{"compound": "ThCu2", "space_group": "P6/mmm", "method": "rVV10", "atomic volume [Å³/atom]": 19.9, "experiment": "volume = 19.02 Å³/atom (diffraction)"}
{"compound": "AuIn4", "space_group": "Ccce", "method": "PET-OMAD-S (machine-learned potential)", "remark": "without LO-TO splitting", "highest optical phonon frequency at Γ [cm⁻¹]": 141}
{"compound": "SnCdSe2", "system": "atomically thin sheet, +3% uniaxial strain along a shortest lattice vector, other dimensions held", "method": "HSE06@PBE", "remark": "doubtful", "ionisation energy [eV]": 5.85}
{"compound": "fcc magnesium metal", "method": "MEAM (force field)", "polycrystalline longitudinal elastic wave velocity vl [km/s]": 5.929, "transverse elastic wave velocity in the polycrystal [km/s]": 3.242, "elastic Debye temperature θD [K]": 377.4, "experiment": "Mg (P63/mmc): longitudinal speed of sound = 5.77 km/s (mean value), transverse speed of sound = 3132 m/s (polycrystal, 298 K, as-extruded, textured, shear polarised along extrusion direction, ultrasonic pulse), Debye temperature = 400 K (compiled low-temperature limit)"}
{"compound": "Ga3Al3P5As", "space_group": "Pmm2", "method": "DFT (r2SCAN)", "electron band mass [m_e]": 0.49}
{"compound": "ordered Hf0.5Zr0.5S2", "space_group": "P-3m1", "system": "+4.5% biaxial strain in the (0001) plane, other dimensions held", "method": "PBE+D3(BJ)", "remark": "doubtful", "mean electronic dielectric constant ε∞": 8.365, "directionally averaged long-wavelength refractive index": 2.892}
{"compound": "delafossite AgCrO2", "space_group": "R-3m", "method": "SevenNet-l3i5 (machine-learned potential)", "lowest zone-center optical phonon frequency (negative if imaginary) [cm⁻¹]": 87.93}
{"compound": "Zn5S4Se", "space_group": "I-4m2", "system": "+1.2% biaxial strain in the (001) plane", "method": "mBJ", "electron band mass [m_e]": 0.25}